First-principles data

Hf2RuNi (space group P4/mmm, No. 123) / PET-OMat-S (machine-learned potential) / bulk modulus: 167 GPa
CrFeAs (space group P4/nmm) / GGA-PBEsol (remark: doubtful) / volume: 12.4 Å³ per atom
Sb4SeSTe4, 2D slab / HSE (remark: doubtful) / electron affinity: 4.60 eV
GeSi2N4 (space group P21/m, No. 11), neutral vacant Si site (site 1 of 2), 28-atom cell / HSE06+D3(BJ) (remark: doubtful) / net spin moment of the cell: 4 μB
In2GeSiO7 (space group Cm), Hf substituting for In, 1 in 8 / GGA-PBE / lattice constant a: 6.838 Å / lattice constant b: 8.841 Å / lattice constant c: 4.887 Å / mean distance from the doped site to its 6 nearest neighbours: 2.109 Å / change in volume per atom: 1.256 %
Cd2AsCl (space group P3m1, No. 156), Cu dopant on a Cd site (3-fold site), under -1.2% of biaxial strain in the (0001) plane (on the ordered crystal's own axes), 5.56% Cu / GGA-PBE (remark: doubtful) / net spin moment of the cell: 0.234 μB / largest spin moment on one atom: 0.040 μB
ZrB2 (zirconium diboride), (11-20) thin film, about 9 Å thick / PW91 / calculated band gap: 0.00 eV
Fe3GaO6 (space group R3, No. 146), Pb dopant on a Ga site, 1 in 4 / LDA (remark: doubtful: it includes the strain energy of another functional's geometry) / substitution energy: 3.45 eV
TaPO5 (space group P4/nmm), (100) surface, 9.7 Å film / GGA-PBEsol / electron affinity: 5.08 eV
W2MoSi6 (001) (space group C222, No. 21), 19.8 Å film / GGA-PBE (remark: doubtful: it includes the strain energy of another functional's geometry) / surface energy: 1.98 J/m²
hexagonal zinc sulphide (11-20), 3.8 Å film / MACE-MPA-0 (machine-learned potential) / surface energy: 0.30 J/m²
AlGaPAs (010) (space group Pmc21, No. 26), 13.6 Å film / PET-MAD-S 1.6 (machine-learned potential) / surface energy: 0.66 J/m²
Na2ClF (space group P4/mmm, No. 123) / optB88-vdW / shear modulus (Hill average): 21.44 GPa / Young's modulus (Hill average): 53.10 GPa / Poisson's ratio (Hill average): 0.238 / longitudinal speed of sound in a polycrystal: 5.225 km/s / transverse speed of sound in a polycrystal: 3.063 km/s / elastic Debye temperature: 384.1 K
zinc-blende AlAs (space group F-43m), (110) surface, 6.1 Å film / HSE06@PBE / calculated smallest direct gap: 1.252 eV; vs lab value: bulk AlAs (zinc blende, F-43m): smallest direct gap 2.9 eV (photoresponse of surface barrier contact)
Bi3Se2S (11-20) (space group P-3m1, No. 164), 4.5 Å film / GGA-PBE / work function: 3.40 eV
In3Ga3Sb2As4 (010) (space group Cm, No. 8), 19.2 Å film / GGA-PBE (remark: doubtful: it includes the strain energy of another functional's geometry) / surface energy: 0.46 J/m²
Si2GeC (space group P-4m2, No. 115), neutral antisite C on the Si sublattice, 32-atom cell, from the pure elements / optB88-vdW (remark: doubtful: it includes the strain energy of another functional's geometry) / formation energy: 2.33 eV
SnGeSi2O8 (space group P1, No. 1) / rigid-ion Morse (force field) / shear modulus (Hill average): 21.67 GPa / Young's modulus (Hill average): 56.76 GPa / highest zone-centre vibration of the computed cell: 1021 cm⁻¹ / energy of mixing from GeSiO4 and SnSiO4 in the C2 structure: 0.319 meV/atom / Poisson's ratio (Hill average): 0.309 / longitudinal speed of sound in a polycrystal: 5.212 km/s
P2Se3 (space group P21/c), sheet, 3 layers / PBE+D4 / electron affinity: 3.72 eV
ZrS2 (zirconium disulfide), 2D slab, under +1% of biaxial strain in its plane / r²SCAN / electron affinity: 5.20 eV
PbSbAsO6 (space group P312) / GGA-PBE / static dielectric constant: 18.7
BaSrF4 (space group R-3m), neutral Sr-on-Ba antisite, 24-atom cell, from the pure elements / PBE+D3 (remark: doubtful: it includes the strain energy of another functional's geometry) / formation energy: -0.10 eV
SnSSe (space group P3m1, No. 156), neutral F in an interstitial position, 24-atom cell, from the pure elements / r²SCAN+rVV10 (remark: doubtful: it includes the strain energy of another functional's geometry) / formation energy: -1.32 eV
alpha-Ti (space group P63/mmc), (0001) surface, 7.0 Å film / GGA-PBE / work function: 4.44 eV; vs lab value: work function 4.45 eV (hcp, (0001) face)